Calculated properties

| Crystal | Symmetry | Case | Theory | Result | observed |
|---|---|---|---|---|---|
| orthorhombic Sb₂S₃ | - | - | r2SCAN+D4 | longitudinal speed of sound 3.26 km/s; transverse speed of sound 1.88 km/s; Debye temperature 203 K | Debye temperature = 310 K (orthorhombic) |
| HgCl₂ | Pnma | - | PBE+D3 | volume 28 Å³ per atom | volume = 27.37 Å³/atom (diffraction) |
| Cs₃Sb₂Br₉ | P3̄m1 | - | vdW-DF-cx | volume 37 Å³ per atom | volume = 37.80 Å³/atom (diffraction) |
| β-SrCN₂ | - | structure relaxed at the r²SCAN level | HISS | calculated band gap 4.9 eV | - |